Computed values

When Ba2AlAu (P3m1) is calculated with HSE06 (remark: doubtful: it includes the strain energy of another functional's geometry), the E_f is -0.32 eV per atom.

We ran optB86b-vdW on Sc2FeRuIn2 (Amm2) and found that its E_f is -0.29 eV per atom.

When Be2Si2P3Bi (C2) is calculated with HSE06, the E_f is -0.20 eV per atom.

When Re2GaC (R3m) is calculated with r²SCAN, the E_f is 0.32 eV per atom.

We ran SevenNet-l3i5 (machine-learned potential) on Ti2SiC (P4/mmm) and found that its E_f is -0.23 eV per atom.

We ran PET-OMat-S (machine-learned potential) on MgHg3Te4 (P3m1) and found that its E_f is -0.33 eV per atom.

When Fe2P (P-62m) is measured, the formation enthalpy is -163 kJ/mol (298 K). When Fe2P (I4/mcm) is calculated with SevenNet-l3i5 (machine-learned potential), the E_f is -0.42 eV per atom.

When CaLaS2 (P4/mmm) is calculated with PBEsol, the E_f is -2.20 eV per atom.

When BeCd4STe4 (Imm2) is calculated with SCAN (remark: doubtful: it includes the strain energy of another functional's geometry), the E_f is -0.47 eV per atom.

When YMoC2 (P6_3/mmc) is calculated with PET-MAD-S 1.6 (machine-learned potential), the E_f is -0.32 eV per atom.

We ran r²SCAN on WSiC2 (R3m) and found that its E_f is 0.24 eV per atom.

When BaPt5 (P6/mmm) is calculated with optPBE-vdW, the E_f is -0.54 eV per atom.

When Ti2CS (R3m) is calculated with r²SCAN, the E_f is -1.42 eV per atom.

We ran BLYP on ZrMoN2 (P-6m2) (remark: doubtful: it includes the strain energy of another functional's geometry) and found that its E_f is -0.93 eV per atom.

We ran r²SCAN on Zr4Cd (I4/mmm) and found that its E_f is -0.06 eV per atom.

We ran LDA on BaTaNO2 (P4mm) (remark: doubtful: it includes the strain energy of another functional's geometry) and found that its E_f is -2.73 eV per atom.

We ran HSE06 on V2MoCu (Fm-3m) and found that its E_f is 0.18 eV per atom.

We ran r²SCAN on TaZrWMo (F-43m) and found that its E_f is 0.04 eV per atom.

When V2RuNiSn2 (I-42d) is calculated with PBEsol, the E_f is -0.11 eV per atom.

When Ba4Cu3Au (P-6m2) is calculated with PBEsol, the E_f is -0.19 eV per atom.

We ran HSE06 on Nb7Au (P4/mmm) (remark: doubtful: it includes the strain energy of another functional's geometry) and found that its E_f is -0.08 eV per atom.

Measurements on PtCu3 (Pm-3m) find a formation enthalpy of -43.19 kJ/mol, or -0.1119 eV/atom (powder, direct synthesis calorimetry). We ran SCAN+rVV10 on PtCu3 (Pm-3m) and found that its E_f is -0.19 eV per atom.

When Hf3NbCN3 (Pmmm) is calculated with r²SCAN, the E_f is -1.55 eV per atom.

When CsVOBrCl3 (P1) is calculated with HSE06, the E_f is -1.67 eV per atom.